With r2SCAN, we obtain for CaCu5-type lanthanum pentanickel a volume per atom of 14.0 Å3/atom. Experimentally, it has a volume of 14.42 Å³/atom (diffraction).

With AFQMC on cohesion (against r2SCAN+rVV10), we obtain for germanium (Ge) an AFQMC correction to the cohesive energy of -0.04 eV/atom.

Calculations on Sr4V4O11 [C2] with r2SCAN+U+rVV10 yield a volume per atom of 12.7 Å3/atom.

Calculations on Mg3BN3 [P63/mmc] with PBEsol yield a magnetic moment of 0.00 Bohr magnetons per atom.

Calculations on tetragonal Bi2NiO6 [P4_2/mnm] with PBEsol+DMFT at 600 K yield a proportion of states on the magnetic ions at that gap's poorer edge of 0.00 %.

With r2SCAN+U, we obtain for cubic AcFeO3 [Pm-3m] a modulus of rigidity of 103 GPa and an E of 261 GPa.

With r2SCAN+U, we obtain for orthorhombic Cu2FeO4 [Imma] a bulk modulus B_0 of 165 GPa.

With r2SCAN+U, we obtain for orthorhombic YMoO3 (121) [Pnma] a γ_surf of 1.59 J/m².

Calculations on rhombohedral RbScS2 [R-3m] with HSE06 yield a calculated bandgap energy of 2.80 eV.

With r2SCAN, we obtain for antiperovskite Co3ZnN a magnetic moment of 0.71 Bohr magnetons per atom.

Calculations on tetragonal MgTaN2 (100) [I4_1/amd] with r2SCAN yield a γ_surf of 1.47 J/m².

Calculations on orthorhombic Cu2CdSiTeS3 [Pmn2_1] with r2SCAN yield a modulus of rigidity of 27 GPa and an E of 71 GPa.

Calculations on VO2(M1) [P21/c] with spin-polarised G0W0@HSE06 yield a separation between the conduction band edge and the lowest unoccupied d level in G₀W₀ starting from HSE06 of 0.00 eV.

Calculations on orthorhombic Ga2AlN3 [Imm2] with r2SCAN yield a calculated density of 5.22 g/cm³, an energy relative to competing phases of 13 meV per atom and an E_coh of 4.91 eV/atom.

Calculations on monoclinic ZrVO4 [P2/c] with G0W0@HSE06 yield a G0W0/HSE06 lowest spin-allowed direct bandgap of 3.06 eV, a CBM spin splitting ΔE_CBM (G₀W₀/HSE06) of 0.00 eV, a G₀W₀(HSE06) fundamental gap of 2.98 eV and a VBM spin splitting (G0W0, HSE06 starting point) of 0.00 eV.

With derived from the RPA on the spins' coupling (on r2SCAN+U's orbitals), we obtain for triclinic LiMn2(PO4)2·2H2O [P1] an energy gain of the best antiparallel spin arrangement over parallel alignment in the random phase approximation of 7.2 meV per magnetic atom.

With r2SCAN, we obtain for cubic Mo2Cr21C6 [Fm-3m] (nonmagnetic calculation) a modulus of rigidity of 144 GPa and an E of 375 GPa.

With r2SCAN, we obtain for orthorhombic YMnSn2 [Pbam] a ΔE_f of -0.50 eV/atom.

Calculations on orthorhombic ScHBr2 [Immm] with HSE06 yield a calculated bandgap energy of 3.42 eV.

With r2SCAN, we obtain for monoclinic Zr2TaC2 (10-1) [C2/c] a γ_surf of 1.99 J/m².

Calculations on the (100) surface of orthorhombic sodium rhodanide (NaSCN) [Pnma] with r2SCAN+rVV10 yield a γ_surf of 0.25 J/m².

With r2SCAN, we obtain for β-zirconium monosilicide a modulus of rigidity of 99 GPa and an E of 243 GPa.

With r2SCAN, we obtain for cubic MnZnGe [F-43m] a ΔE_f of 0.05 eV/atom.

With r2SCAN+U, we obtain for triclinic Na2Ni3O5 [P-1] a calculated density of 5.24 g/cm³ and an energy relative to competing phases of 11 meV per atom.